Simulation summary

Q: What does GLLB-SC give for CaMg<sub>2</sub>Bi<sub>2</sub> (P-3m1) (under 2 GPa pressure)?
A: The hole effective mass m<sub>h</sub>* harmonically averaged over directions is 0.178 mₑ.
Experiment gives CaMg2Bi2 (P-3m1) at ambient pressure a hole mass of 0.46 m_e (single crystal, density-of-states mass from room-temperature Seebeck and Hall data).

Q: What does DFT (PBEsol) give for AlBP<sub>2</sub> (P3m1) (+1% (11-20) biaxial strain, out-of-plane dimension fixed) (remark: doubtful: the gap is so narrow that the bands may be inverted)?
A: The hole effective mass m<sub>h</sub>* harmonically averaged over directions is 0.402 mₑ.